Simulation summary

| compound | symmetry | system | theory | remark | V/N [Å³ per atom] | experimental value |
|---|---|---|---|---|---|---|
| Sc5GaTe4 | I4/m | - | r²SCAN | - | 24.9 | - |
| MnPtP | #129 | - | GGA-PBEsol | - | 13.6 | - |
| AgAu4InSn2 | Pmm2 | - | r²SCAN | doubtful: it relaxed to a cell whose proportions differ from the given one's by over 8% | 21.0 | - |
| 3R-GaSe | - | - | HSE06+D3 | - | 24.9 | GaSe (P63/mmc): volume 24.24 Å³/atom (diffraction) |
| Sn<sub>6</sub>TeSe | #25 | biaxially strained by +0.8% in the (010) plane | GGA-PBEsol | - | 28.0 | - |
| FeB | #62 | parallel (FM) spin order | DFT-LDA | - | 7.6 | FeB (Pnma): volume 8.23 Å³/atom (300 K, diffraction) |
| Zn<sub>4</sub>STe<sub>3</sub> | #215 | - | Stillinger-Weber (force field) | - | 26.1 | - |
| CaCdPH | #186 | biaxially strained by +2% in the (0001) plane | r2SCAN-L | - | 19.4 | - |
| Ti<sub>5</sub>Al<sub>11</sub> | #99 | +3.6% uniaxial strain parallel to [110] | MACE-MPA-0 (machine-learned potential) | - | 16.0 | - |
| C<sub>6</sub>H<sub>12</sub> | #14 | at a pressure of 2 GPa | r2SCAN+D3(BJ) | - | 6.5 | C6H12 (P21/c) at ambient pressure: volume 8.02 Å³/atom (110 K, diffraction) |
| Ba<sub>2</sub>MoO<sub>5</sub> | #107 | - | GGA-PBEsol | - | 17.9 | - |
| CdHg<sub>3</sub>S<sub>4</sub> | #160 | +1.6% uniaxial strain parallel to [1-100] | r²SCAN | - | 26.1 | - |